DFT results

DFT-r2SCAN predicts that In2Al5As4Sb3 [R3m] has an atomic volume of 27.1 Å³/atom. DFT-r2SCAN predicts that rock-salt ZnS [Fm$\bar{3}$m, #225] (relaxed from R$\bar{3}$m) has an atomic volume of 16.2 Å³/atom. Measurements on ZnS (16-layer polytype, P63mc) find a volume of 19.78 Å³/atom (diffraction). PET-OMAD-S (machine-learned potential) gives Hg$_{3}$AsCl$_{3}$ [Pm, #6] an atomic volume of 29.9 Å³/atom. DFT-r2SCAN predicts that W$_{5}$Nb [C2/m, #12] has an atomic volume of 16.2 Å³/atom. DFT-PBEsol gives FeMnSi$_{2}$ [Fm$\bar{3}$m, #225] an atomic volume of 10.4 Å³/atom. optB88-vdW gives orthorhombic PdGe an atomic volume of 17.1 Å³/atom. Experiment gives it a volume of 15.75 Å³/atom (diffraction). DFT-r2SCAN predicts that Al5P2AsSb2 [Imm2] (at 1.5 GPa) has an atomic volume of 23.8 Å³/atom. DFT-PBEsol predicts that Ag$_{2}$BaSiS$_{3}$Se [Cmc2$_{1}$, #36] has an atomic volume of 22.9 Å³/atom. MACE-MPA-0 (machine-learned potential) gives CuCaO$_{2}$ [Cmmm, #65] (+1.5% equibiaxial strain in (010)) an atomic volume of 12.4 Å³/atom. DFT-PBEsol gives IrCo$_{3}$Mo$_{4}$ [Pmm2, #25] an atomic volume of 13.1 Å³/atom. HSE06+D3 predicts that C$_{4}$H$_{12}$Br$_{4}$FeAs [F$\bar{4}$3m, #216] has an atomic volume of 15.8 Å³/atom. LDA+SOC predicts that NbBaS$_{3}$ [Pm$\bar{3}$m, #221] has an atomic volume of 22.2 Å³/atom. DFT-PBEsol gives ZnAg$_{2}$AsSeS$_{3}$ [Cm, #8] (Cm atomic arrangement with 50% mixed pairs) an atomic volume of 22.2 Å³/atom. DFT-r2SCAN predicts that AuNb$_{4}$ [Fmmm, #69] has an atomic volume of 17.8 Å³/atom. PET-OMat-S+D3(BJ) (machine-learned potential) gives C$_{6}$H$_{16}$CoN$_{10}$O$_{8}$ [P$\bar{1}$, #2] (+2.4% equibiaxial strain in (001)) an atomic volume of 9.0 Å³/atom. Measurements on unstrained C6H16CoN10O8 (P-1) find a volume of 8.76 Å³/atom (193 K, diffraction). rVV10 predicts that PtReS$_{3}$Se [P3m1, #156] has an atomic volume of 19.8 Å³/atom. mBEEF predicts that Sn$_{2}$Pd$_{2}$Nd [I4/mmm, #139] has an atomic volume of 22.7 Å³/atom. rVV10 gives ReV$_{3}$S$_{6}$Se$_{2}$ [Imm2, #44] an atomic volume of 18.6 Å³/atom. DFT-PBEsol gives Sn$_{3}$TiS$_{6}$Se$_{2}$ [C2, #5] (+1.6% equibiaxial strain in (100)) an atomic volume of 23.5 Å³/atom. DFT-PBEsol predicts that Zn$_{2}$Be$_{2}$STe$_{3}$ [Pmm2, #25] (P = 1.5 GPa) has an atomic volume of 22.1 Å³/atom. SevenNet-0 (machine-learned potential) predicts that Ag$_{2}$Pt$_{3}$Fe$_{4}$ [C2/m, #12] has an atomic volume of 14.6 Å³/atom. DFT-PBEsol predicts that RbNaTa2O6 [Amm2] has an atomic volume of 12.7 Å³/atom. rMS-RPBEl predicts that Ga$_{2}$CuTe$_{4}$ [I$\bar{4}$2m, #121] (relaxed from I$\bar{4}$2m) has an atomic volume of 29.8 Å³/atom. DFT-PBEsol gives InTlP$_{2}$S$_{6}$ [P2$_{1}$, #4] an atomic volume of 25.1 Å³/atom.